{"formula": "BaCaN4", "sg": "C2", "case": "-1% biaxial strain in the (001) plane", "xc": "r2SCAN", "lattice constant a [Å]": 6.607, "lattice parameter b [Å]": 4.131, "unit-cell edge length c [Å]": 6.963, "density [g/cm³]": 4.203, "average nearest-neighbor distance ⟨d_NN⟩ [Å]": 1.639, "minimum first-shell distance around Ca [Å]": 2.328}
{"formula": "rhombohedral Pb₄HgS₅", "sg": "R3̄m", "xc": "MACE-MPA-0 (machine-learned potential)", "E_f [eV atom⁻¹]": -0.42}
{"formula": "trigonal Al₆P₅Sb", "sg": "P3m1", "xc": "revM11", "calculated minimum direct band gap [eV]": 5.622}
{"formula": "Mg4Pd3In", "sg": "P4/mmm", "case": "on the lattice of Mg4Ag3In", "xc": "r2SCAN", "DOS within ~0.2 eV of E_F [states/eV per atom]": 0.360}
{"formula": "cubic OsTaLiSi", "sg": "F4̄3m", "xc": "PET-OMat-S (machine-learned potential)", "bulk modulus [GPa]": 201}
{"formula": "tetragonal CdMg₂O₃", "sg": "I4/mmm", "xc": "PBEsol", "remark": "without LO-TO splitting", "maximum zone-center phonon frequency (no LO-TO splitting) [cm⁻¹]": 556}
{"formula": "monoclinic ordered SrHf₀.₅Zr₀.₅O₃", "sg": "Cm", "xc": "HSE06", "calculated band-gap energy [eV]": 5.28}
{"formula": "Ga2NP", "sg": "P3m1", "case": "+2.4% biaxial strain in the (10-10) plane, other dimensions held", "xc": "r2SCAN", "remark": "doubtful", "electron-phonon interaction constant lambda": 0.134, "electron MFP at room temperature [nm]": 31.64}
{"formula": "orthorhombic ordered Ta₃Te₁.₅S₀.₅", "sg": "Amm2", "xc": "r²SCAN+D3(BJ)", "cell volume per atom [Å³/atom]": 21.4}
{"formula": "trigonal CuAgPt", "sg": "P3m1", "xc": "r2SCAN", "(ρλ)_ab [10⁻¹⁶ Ω m²]": 7.805, "(ρλ)_c [10⁻¹⁶ Ω m²]": 13.67}
{"formula": "tetragonal AgPd₅", "sg": "P4/mmm", "xc": "MACE-MPA-0 (machine-learned potential)", "cell volume per atom [Å³/atom]": 15.9}
{"formula": "orthorhombic CS₂", "sg": "Cmce", "case": "P = 3 GPa", "xc": "LDA", "cell volume per atom [Å³/atom]": 17.9}
{"formula": "tetragonal Ag₂BaSe₂", "sg": "I4/mmm", "case": "constrained to the BaAg₂S₂ lattice", "xc": "r2SCAN", "calculated minimum direct band gap [eV]": 1.446}
{"formula": "orthorhombic SnZnMgO₄", "sg": "Imma", "xc": "PBEsol", "polycrystalline shear modulus in the Voigt-Reuss-Hill approximation [GPa]": 70.69, "modulus of elasticity (Hill average) [GPa]": 182.8, "Voigt-Reuss-Hill Poisson ratio ν_VRH": 0.293, "polycrystalline longitudinal elastic wave velocity v_l [km/s]": 6.552, "v_t (polycrystal) [km/s]": 3.546, "Debye temperature Θ_D from the average sound velocity [K]": 522.0}
{"formula": "tetragonal ordered Rb₀.₅K₁.₅In₂PbSn", "sg": "I4mm", "xc": "MACE-MPA-0 (machine-learned potential)", "cell volume per atom [Å³/atom]": 36.5}
{"formula": "Ge2N2O", "sg": "Cmc21", "case": "-0.8% biaxial strain in the (001) plane", "xc": "DD-RSH-CAM", "calculated band-gap energy [eV]": 5.80}
{"formula": "BaSrCaFeO6", "sg": "F-43m", "xc": "optB88-vdW+SOC", "DOS within ~0.2 eV of E_F [states/eV per atom]": 0.394, "largest on-site spin moment [μ_B]": 2.219, "maximum magnitude of the site-projected orbital moment [μ_B]": 0.003}
{"formula": "K2NiF4-type Ca₂SiO₄", "case": "[110] axis strained uniaxially by +0.8%", "xc": "B3PW91", "calculated minimum direct band gap [eV]": 7.227}
{"formula": "full-Heusler Co₂MnGe", "case": "-4.5% (001) biaxial strain", "xc": "r²SCAN+SOC", "DOS within ~0.2 eV of E_F [states/eV per atom]": 0.311, "largest on-site spin moment [μ_B]": 3.197, "maximum magnitude of the site-projected orbital moment [μ_B]": 0.019, "experiment": "unstrained Co2MnGe (Fm-3m): ordered moment = 3.61 μB (for Mn, spin moment, neutron scattering)"}
{"formula": "RaHfO3", "sg": "Pm-3m", "xc": "PBEsol", "bulk modulus [GPa]": 167}
{"formula": "trigonal V₃TaSi₂C₂", "sg": "P3m1", "xc": "PBEsol", "remark": "without LO-TO splitting", "maximum zone-center phonon frequency (no LO-TO splitting) [cm⁻¹]": 682}
{"formula": "tetragonal Ag₂Mg₂Ca", "sg": "I4/mmm", "case": "+1% (100) biaxial strain", "xc": "HSE06", "cell volume per atom [Å³/atom]": 23.8}
{"formula": "orthorhombic ordered Mg₀.₂₅Cd₀.₂₅Zn₀.₅O", "sg": "Cmmm", "case": "under +1.5% shear between [010] and [001]", "xc": "vdW-DF2", "energy difference ΔE with respect to the unstrained lattice [meV/atom]": -0.217, "τ_shear [GPa]": -0.060}
{"formula": "monoclinic Re₃S₅Te", "sg": "Cm", "xc": "HSE06+D3(BJ)", "calculated band-gap energy [eV]": 0.00}
{"formula": "RhAl3", "sg": "P63/mmc", "xc": "r2SCAN", "E_f [eV atom⁻¹]": -0.70}
{"formula": "trigonal Mg₂BaP₂O₈", "sg": "P3̄", "xc": "r2SCAN", "cell volume per atom [Å³/atom]": 15.2}
{"formula": "tetragonal Au₃CuTa₄Zr₄", "sg": "I4mm", "xc": "EAM (force field)", "remark": "doubtful: it relaxed to a cell whose proportions differ from the given one's by over 8%", "bulk modulus [GPa]": 142}
{"formula": "monoclinic Bi₂Se₂Te", "sg": "C2/m", "xc": "rVV10", "cell volume per atom [Å³/atom]": 31.9, "experiment": "Bi2Se2Te (R-3m): volume = 29.43 Å³/atom (diffraction)"}
{"formula": "monoclinic InB₃P₄", "sg": "Cm", "xc": "r2SCAN", "average distance from the P site to its first coordination shell [Å]": 2.021}
{"formula": "Ta2AgPdAl2", "sg": "C2/m", "xc": "r2SCAN", "E_f [eV atom⁻¹]": -0.24}
{"formula": "cubic GaCoRuGe", "sg": "F4̄3m", "xc": "AM05", "frequency of the lowest Γ-point optical mode (negative values denote imaginary frequencies) [cm⁻¹]": 190.1}
{"formula": "tetragonal ordered Ta₀.₇₅Nb₁.₂₅Mo", "sg": "I4/mmm", "xc": "PBEsol", "DOS within ~0.4 eV of E_F [states/eV per atom]": 0.935, "frequency of the highest optical mode at Γ in the computed cell [cm⁻¹]": 249.8, "alloy formation enthalpy from the P4/mmm parent compounds Ta₂Mo and Nb₂Mo [meV/atom]": 3.021}